DFT (PBEsol) run on orthorhombic InCu3O2 (No. 64) finished: volume per atom = 15.5 Å³ per atom
DFT (PBE) run on trigonal Al3Pd2 (No. 164), using the Al3Ni2 cell parameters finished: near-Fermi-level density of states (DOS, window half-width ≈ 0.2 eV) = 0.209 states/eV per atom
optB86b-vdW run on LaYAl2O6 (R32) finished: calculated electronic band gap = 4.55 eV
r2SCAN+rVV10+SOC run on hexagonal ordered Ta0.5Nb0.5N (No. 174) finished: volume per atom = 11.4 Å³ per atom
DFT (PBE) run on hexagonal CsLuMn2O6 (No. 187), P = 3 GPa finished: near-Fermi-level density of states (DOS, window half-width ≈ 0.2 eV) = 0.191 states/eV per atom, electron spin polarization in an energy window around EF = 24.29 %, largest atomic spin magnetic moment = 2.617 Bohr magnetons
PBE+D3 run on orthorhombic sodium antimonide (Na3Sb) (No. 25), +2.4% uniaxial deformation along [010] (remark: doubtful) finished: near-Fermi-level density of states (DOS, window half-width ≈ 0.2 eV) = 0.229 states/eV per atom, mean Fermi velocity ⟨vF⟩ = 6.472 10⁵ m/s
PET-OMat-S (machine-learned potential) run on hexagonal tungsten mononitride (WN) (No. 186) finished: volume per atom = 12.0 Å³ per atom; vs expt.: WN (P-6m2): volume 10.23 Å³/atom (diffraction)
PBE+D3 run on hexagonal rubidium graphite (RbC8) (No. 191), (0001) biaxial strain, ε = -2% finished: volume per atom = 13.4 Å³ per atom
DFT (r2SCAN) run on In2BAlN4 (I-4) finished: volume per atom = 11.2 Å³ per atom
HSE06@PBE run on monoclinic InGaO3 (No. 8), +0.8% uniaxial deformation along [001] finished: calculated electronic band gap = 2.69 eV; vs expt.: unstrained InGaO3 (β-Ga2O3 type, C2/m): band gap 3.3 eV (approximate)
DFT (LDA) run on orthorhombic RbKAl2H8 (No. 65) finished: volume per atom = 11.0 Å³ per atom
rigid-ion Morse (force field) run on orthorhombic Ba3ZrTi2O9 (No. 35), P = 10 GPa (remark: doubtful) finished: volume per atom = 12.8 Å³ per atom
DFT (LDA) run on ordered Sn0.5Ge0.5Se, isolated sheet, biaxial in-plane strain ε = +1.5% finished: IP = 4.99 eV
RPBE run on NiSi2 (Fm-3m), +2.4% uniaxial strain along [001] finished: volume per atom = 13.7 Å³ per atom; vs expt.: unstrained NiSi2 (Fm-3m): volume 13.17 Å³/atom (diffraction)
DFT (PBE) run on GaAlO3 (R32) finished: ρ = 5.111 g/cm^3, avg. NN distance rNN = 1.913 angstrom, unit cell dimension a = 4.937 angstrom, length of lattice vector c = 13.36 angstrom, avg. NN distance at the Ga site (6 neighbors) = 2.020 angstrom
DFT (r2SCAN) run on orthorhombic CsKPdBr4 (No. 47), +2.25% shear deformation between [100] and [010] finished: calculated electronic band gap = 1.49 eV
DFT (PBE) run on trigonal Sc2Al3BN6 (No. 156) finished: volume per atom = 11.2 Å³ per atom
vdW-DF run on η-AuSn4 (Ccce) (remark: doubtful) finished: near-Fermi-level density of states (DOS, window half-width ≈ 0.2 eV) = 0.515 states/eV per atom
DFT (PBEsol) run on monoclinic silver chromite (AgCrO2) (No. 12), (100) biaxial strain, ε = -3% finished: CBM effective mass = 0.73 m_0
DFT (PBE) run on orthorhombic KCu2AuO2 (No. 44) finished: formation energy from the elements = -0.39 eV per atom
DFT (PBE) run on In3GaPSb3 (Pmm2) (remark: without LO-TO splitting) finished: highest phonon wavenumber at q = 0 (without LO–TO splitting) = 269 1/cm
PET-MAD-S 1.6+D3(BJ) (machine-learned potential) run on InGa3Se4 (Cm), -1.6% biaxial strain in the (100) plane finished: volume per atom = 25.0 Å³ per atom
DFT (r2SCAN) run on rhombohedral InGa2AlSb4 (No. 160) (remark: doubtful: the gap is so narrow that the bands may be inverted) finished: CBM effective mass = 0.03 m_0
DFT (LDA) run on hexagonal SmGd (No. 194) finished: near-Fermi-level density of states (DOS, window half-width ≈ 0.2 eV) = 2.723 states/eV per atom, electron spin polarization in an energy window around EF = 57.76 %, largest atomic spin magnetic moment = 7.925 Bohr magnetons
GFN1-xTB (tight binding) run on 21R-silicon carbide, (0001) biaxial strain, ε = +1% finished: volume per atom = 11.5 Å³ per atom; vs expt.: unstrained SiC (P3m1): volume 10.35 Å³/atom (diffraction)
MACE-MPA-0 (machine-learned potential) run on tetragonal Sr2SnNbO6 (No. 123) (remark: without LO-TO splitting) finished: highest phonon wavenumber at q = 0 (without LO–TO splitting) = 596 1/cm
hybrid DFT (HSE06) run on chalcopyrite CuInSe2 (I-42d) finished: calculated direct band gap = 0.640 eV; vs expt.: band gap 1.04 eV (chalcopyrite, single crystal, 300 K, spectroscopic ellipsometry)
LAK run on monoclinic ZrPtP2Cl2 (No. 6) finished: hole effective mass (harmonic mean over directions) = 0.149 m_0
PBE+D3(BJ) run on hexagonal ordered W0.75Mo0.25S2 (No. 187), under biaxial strain of -2.25% in the (0001) plane, other dimensions fixed finished: static dielectric constant ε0 = 12.1
DFT (PBE) run on VCrN2 (P63/mmc) (remark: doubtful) finished: formation energy from the elements = -0.83 eV per atom
DFT (PBEsol) run on GaVGe2 (R3m) finished: formation energy from the elements = 0.14 eV per atom
PBE0@PBE run on tetragonal BaSrZr2O6 (No. 123), (001) biaxial strain, ε = +0.75% finished: calculated electronic band gap = 5.72 eV